When Ga4AsPSb2 (I-4) (+0.5% uniaxial strain along [100]) is calculated with r²SCAN, the softest optical mode frequency at q = 0 (negative if unstable) is 71.80 cm-1. When Cs3Tl2InO6 (C2/m) is calculated with HSEsol, the computed band-gap energy is 2.31 eV. We ran revPBE0 on LaAgO3 (lanthanum silver oxide) (Ama2, #40) and found that its softest optical mode frequency at q = 0 (negative if unstable) is 100.6 cm-1. When CuGa2AsS2 (I-4m2, #119) is calculated with PBEsol, the Voigt–Reuss–Hill shear modulus is 38.13 GPa, the E_Hill is 98.60 GPa, the C11 is 142.5 GPa, the C12 is 33.91 GPa, the C13 is 62.53 GPa and the C33 is 111.5 GPa. When CsVBr6 (cesium vanadium bromide) (C2/m, #12) is calculated with vdW-DF-cx, the computed E_g^dir is 0.339 eV. When CaZrHf2O7 (calcium zirconium hafnium oxide) (C2, #5) (ε_biax = +1% in the (001) plane) is calculated with PBEsol, the volume per atom is 15.4 Å³/atom. We ran PBEsol on Pt7Ni2 (P-31m) and found that its heat of formation is -0.03 eV/atom. When ZrVP (P-62m) is calculated with PBEsol, the volume per atom is 15.0 Å³/atom. Experimentally, ZrVP (Pnma) has a volume of 15.39 Å³/atom (diffraction). When L12 HfPt3 (Pm-3m, #221) (ε_biax = -1.5% in the (001) plane) is calculated with SevenNet-0 (machine-learned potential), the softest optical mode frequency at q = 0 (negative if unstable) is 49.23 cm-1. When ZnNiP (F-43m) is calculated with LDA, the density of states within about 0.2 eV of the Fermi energy is 0.520 states/eV per atom and the mean carrier speed at the Fermi energy is 5.785 10⁵ m/s. We ran MACE-MPA-0+D3(BJ) (machine-learned potential) on ZnAsSe2S (P-1, #2) (constrained to the ZnPSe2S lattice) (remark: without LO-TO splitting) and found that its highest phonon wavenumber at q = 0 (without LO–TO splitting) is 383 cm-1. We ran MACE-MPA-0 (machine-learned potential) on EuSrSb2As2 (Pm, #6) and found that its volume per atom is 28.1 Å³/atom. When Al3BN3Sb (P3m1) is calculated with MACE-MPA-0 (machine-learned potential) (remark: without LO-TO splitting), the highest phonon wavenumber at q = 0 (without LO–TO splitting) is 735 cm-1. We ran HSE06 on the Y-Ru compound YRu (P6_3/mmc, #194) and found that its volume per atom is 22.8 Å³/atom. When MgZn2SeTeS (Cm, #8) is calculated with PBEsol, the average Mg-site bond length (4 nearest neighbors) is 2.564 angstrom. When Hg2MnZnS2Se2 (P1, #1) (ε_biax = -1.5% in the (001) plane) is calculated with HSE06, the largest atomic spin magnetic moment is 4.446 μ_B. When ZrTi3Zn2N2 (zirconium titanium zinc nitride) (Pm, #6) is calculated with PBEsol, the density of states within about 0.4 eV of the Fermi energy is 0.554 states/eV per atom, the Voigt–Reuss–Hill shear modulus is 70.15 GPa, the E_Hill is 181.0 GPa, the largest normal-mode wavenumber at the simulation cell's Brillouin-zone center is 611.4 cm-1, the ΔE_mix vs. R-3m Ti2ZnN and R-3m Zr2ZnN is 21.09 meV per atom and the polycrystalline Poisson's ratio ν (Hill average) is 0.290. We ran rVV10 on Sn3S2Se4 (P3m1, #156) and found that its softest optical mode frequency at q = 0 (negative if unstable) is 21.35 cm-1. When Ca2Sb (calcium antimonide) (P4/nmm, #129) is calculated with optB88-vdW, the heat of formation is -0.87 eV/atom. We ran r²SCAN on TiSnPtS6 (titanium tin platinum sulfide) (R3, #146) (remark: doubtful: it includes the strain energy of another functional's geometry) and found that its heat of formation is -0.77 eV/atom. We ran PET-OMAD-S+D3(BJ) (machine-learned potential) on MgCu2In2S5 (magnesium copper indium sulfide) (Cm, #8) (ε_biax = +4.5% in the (010) plane, all other strains zero) (remark: without LO-TO splitting) and found that its highest phonon wavenumber at q = 0 (without LO–TO splitting) is 340 cm-1. We ran PBEsol on Sr2SnS3Se (Ama2, #40) (remark: without LO-TO splitting) and found that its highest phonon wavenumber at q = 0 (without LO–TO splitting) is 346 cm-1. We ran PBEsol on Ta5Fe (P4/mmm) and found that its softest optical mode frequency at q = 0 (negative if unstable) is 63.56 cm-1. We ran MACE-MPA-0 (machine-learned potential) on ZnTaF6 (zinc tantalum fluoride) (P312, #149) and found that its volume per atom is 14.6 Å³/atom.